DFT results

BaTm₂ZnO₅ (Pnma) | r²SCANh | a: 12.143 angstrom | b lattice parameter: 5.628 angstrom | lattice parameter c: 6.956 angstrom; vs experimental value: a = 12.258, b = 5.684, c = 7.01 Å (diffraction, on the paper's own axes)
Ca2ZnSi2O7 (P-421m) | r²SCAN+D4 | calculated bandgap: 4.76 eV
inverse spinel magnesium indium sulfide (Imma) | r²SCAN+rVV10 | K_0: 77 GPa
NaInTe₂ (I4/mcm), on the r2SCAN+rVV10 structure | HSE06 with spin-orbit coupling | calculated direct band gap: 1.52 eV
BaMn₂P₂ (I4/mmm) | PBE | spin moment at the Mn site: 2.87 μB; vs experimental value: ordered moment = 4.2 μB (ThCr2Si2-type tetragonal, powder, for Mn, neutron diffraction)
monoclinic copper germanium sulfide | rVV10 | elastic constant C33: 123 GPa | elastic constant C44: 25.5 GPa | elastic constant C66: 36.6 GPa
tungsten tetrachloride (C2/m) | MS2 | atomic volume: 25.9 A^3/atom
chalcopyrite cadmium tin arsenide (I4̄2d) | r²SCAN | shear modulus (isotropic average): 25.7 GPa | polycrystalline elastic modulus E: 66.7 GPa | Poisson's ratio (polycrystalline average): 0.299 | elastic constant C11: 77.6 GPa | elastic constant C12: 43.9 GPa | elastic constant C13: 44.5 GPa; vs experimental value: Young's modulus = 75 GPa
hcp osmium | r²SCAN | K_0: 433 GPa; vs experimental value: bulk modulus = 411 GPa (hcp)
rock-salt CaO (Fm-3m), on the r2SCAN structure | evGW0 | calculated bandgap: 6.81 eV; vs experimental value: band gap = 7.0 eV
Y₅Sn₃ (P6₃/mcm) | LAK | total magnetic moment per atom: 0.00 μB per atom
wolframite-type manganese(II) tungstate | revPBE+D3 (remark: D3 may have made this false) | static ε_r: 19.7; vs experimental value: static permittivity = 14.3 (298 K, component eps22, 5-500 kHz)
barium magnesium fluoride (Cmc2₁) | optB88-vdW | calculated bandgap: 7.11 eV; vs experimental value: optical gap = 9.5 eV (absorption onset from transmission and excitation spectra)
chalcostibite CuSbS2 (Pnma) | r²SCAN+rVV10, harmonic (remark: without LO-TO splitting) | top zone-centre optical mode: 347 1/cm; vs experimental value: CuSbS2 (orthorhombic chalcostibite, Pnma): highest zone-centre phonon = 332 cm⁻¹ (film, Raman spectroscopy)
CsInTe₂ (C2/c) | HSEsol | calculated bandgap: 2.29 eV; vs experimental value: CsInTe2 (I4/mcm): band gap = 2.16 eV
antifluorite disodium sulfide | MS2 | shear modulus (isotropic average): 20.3 GPa | polycrystalline elastic modulus E: 49.8 GPa | Poisson's ratio (polycrystalline average): 0.228 | elastic constant C11: 57.4 GPa | elastic constant C12: 17.1 GPa | elastic constant C13: 17.1 GPa; vs experimental value: C11 = 81.4 GPa (antifluorite), C12 = 33.4 GPa (antifluorite)
LaCu₂ (P6/mmm) | MS2 | atomic volume: 20.1 A^3/atom; vs experimental value: volume = 20.81 Å³/atom (diffraction)
FePS3 (C2/m) | revPBE (remark: in its own antiferromagnetic order) | total magnetic moment per atom: 0.00 μB per atom
manganese tetraboride (P2₁/c) | PBE | elastic constant C33: 532 GPa | elastic constant C44: 236 GPa | elastic constant C66: 231 GPa
B2 thallous chloride | HSE06 | a: 3.882 angstrom; vs experimental value: a = 3.834 Å (CsCl type, 298 K)
epsilon-FeSi (P213) | HSE06+D3 | elastic constant C33: 362 GPa | elastic constant C44: 152 GPa | elastic constant C66: 152 GPa; vs experimental value: C44 = 139.2 GPa (single crystal, 6.5 K, ultrasonic pulse-echo)
defect chalcopyrite mercury thiogallate | optB88-vdW | a: 5.589 angstrom | lattice parameter c: 10.342 angstrom; vs experimental value: a = 5.507, c = 10.23 Å (tetragonal)
YbCd6 (I23) | PBE0 | atomic volume: 23.3 A^3/atom; vs experimental value: volume = 22.76 Å³/atom (diffraction)
chalcopyrite cadmium silicon arsenide | PBEsol | atomic volume: 23.6 A^3/atom
SrSn2Se4 (Fdd2) | LDA (remark: it relaxed far from the starting structure) | E_f: -0.82 eV atom⁻¹
Tl2CeP2S7 (P21/c) | SCAN | E_f: -0.89 eV atom⁻¹
α-stannous oxide (P4/nmm) | revPBE | a: 3.899 angstrom | lattice parameter c: 5.391 angstrom; vs experimental value: a = 3.81, c = 4.82 Å (B10 type)
La₄FeSb₂Se₁₀ (Pbcm) | revPBE (remark: in its own antiferromagnetic order) | total magnetic moment per atom: 0.00 μB per atom
calcium zinc oxysulfide (P6₃mc) | PBE0 | calculated bandgap: 4.66 eV; vs experimental value: band gap = 3.7 eV (hexagonal)
trippkeite (copper(II) metaarsenite) | BLYP (remark: it relaxed far from the starting structure) | E_f: -1.04 eV atom⁻¹
dilithium tetraborate (I4₁cd) | r²SCAN | atomic volume: 9.0 A^3/atom; vs experimental value: volume = 8.85 Å³/atom (diffraction)
B1 yttrium mononitride | r²SCAN | cohesive energy per atom: 6.42 eV atom⁻¹; vs experimental value: cohesive energy = 1197 kJ/mol (heats of formation)